First-principles data

PW91 run on Cs2Se3 (space group Cmc21), (100) surface, 8.1 Å film finished: ionization energy = 4.4 eV
DFT-PBEsol run on CdHg3Te4 (space group P-43m, no. 215) finished: max. Γ phonon freq. (computed cell) = 144.9 cm^-1, E_mix (ref. CdTe and HgTe, both F-43m) = 2.813 meV per atom
DFT-PBE run on AlTaO4 (space group Pbcn, no. 60), (0 1 0) facet, 11.4 Å slab finished: ionization energy = 7.0 eV
MACE-MPA-0 (machine-learned potential) run on lautite (CuAsS) (space group Pnma) finished: average volume per atom = 20 Å³/atom [experiment: volume 19.35 Å³/atom (298 K, diffraction)]
DFT (LDA) run on NbSnPtS6, sheet (remark: doubtful) finished: WF = 5.2 eV
MACE-MPA-0 (machine-learned potential) run on Mo12CoPtAl2 (space group Fm-3) finished: ΔE_f = -0.1 eV atom⁻¹
DFT-PBE run on cuprite (Cu2O), neutral oxygen self-interstitial (O_i), 24-atom simulation cell, O-rich chemical potentials finished: formation energy E_f = 0.2 eV
RPBE run on α-Sr, (0 0 1) facet, 18.0 Å slab (remark: doubtful: it includes the strain energy of another functional's geometry) finished: γ_surf = 0.3 J/m²
PBE0@PBE run on Na2H6SnO6 (space group R-3, no. 148), two-dimensional crystal, layer number N = 1 finished: theoretical VBM–CBM gap = 6.4 eV
DFT-r2SCAN run on Ti3Ta2Si3 (space group Ama2, no. 40) finished: cell parameter a = 5.162 angstrom, cell parameter along the b axis = 7.481 angstrom, length of lattice vector c = 12.96 angstrom
DFT-PBEsol run on TaV2Co6Ni3 (space group R-3m, no. 166) finished: DOS within ~0.4 eV of E_F = 0.833 states/eV per atom, near-E_F spin polarization = -18.24 %, max. atomic spin moment m_s = 0.424 Bohr magnetons, E_mix (ref. VCo2Ni and TaCo2Ni, both R-3m) = 15.52 meV per atom
vdW-DF-cx run on In8PAs7 (space group R3, no. 146), neutral arsenic antisite on the indium site (AsIn) (site 1 of 4), pure-element reservoirs, 32-atom supercell (remark: doubtful: it includes the strain energy of another functional's geometry) finished: formation energy E_f = 1.0 eV